fluorite CdF2 (#225), -3.6% biaxial strain in the (001) plane by GW (G₀W₀@PBE) → calculated energy band gap 5.66 eV [lab value: unstrained CdF2 (cubic fluorite, Fm-3m): band gap 8.0 eV]
zinc-blende CdTe (F-43m), -1.2% biaxial strain in the (001) plane by PET-OMAD-S (machine-learned potential) (remark: without LO-TO splitting) → top zone-centre optical mode 147 1/cm [lab value: unstrained CdTe (F-43m): highest zone-centre phonon 141 cm⁻¹ (Raman scattering)]
WHfCAl (#160), on the lattice of WTiCAl by PBE → calculated energy band gap 0.00 eV
Ag3Sb (#59), +1% biaxial strain in the (010) plane by PBEsol → volume per atom 18.8 Å^3/atom [lab value: unstrained Ag3Sb (Pmmn): volume 19.03 Å³/atom (diffraction)]
CdPbSSe (#186), -2.25% uniaxial strain along [0001] by PBE → lowest Γ-point phonon frequency excluding acoustic modes (imaginary reported as negative) 11.60 1/cm
Al2Ga4SbPAs4 (#5), -2% biaxial strain in the (001) plane by PET-MAD-S 1.6+D3(BJ) (machine-learned potential) → strain energy per atom 6.286 meV/atom, average in-plane stress (tensile positive) -2.243 GPa
NbLiCl3 (#194) by revPBE → volume per atom 29.3 Å^3/atom
TiCaO3 (#221), on the lattice of SrTiO3 by GW (G₀W₀@PBE) → calculated energy band gap 3.27 eV [lab value: unstrained TiCaO3 (Pnma): band gap 3.5 eV (powder)]
MgInAlO4 (R3m) by PBE → calculated energy band gap 2.68 eV
TiSn2GeO8 (Cmm2), on the lattice of HfSn2GeO8 by PBE → calculated minimum direct energy gap 1.449 eV
HgZnSiS4 (I-4), on the lattice of HgZnSiSe4 by PBE → incompressibility 23 GPa
TaTiC2 (#123) by LDA (remark: doubtful: it includes the strain energy of another functional's geometry) → formation energy -0.88 eV per atom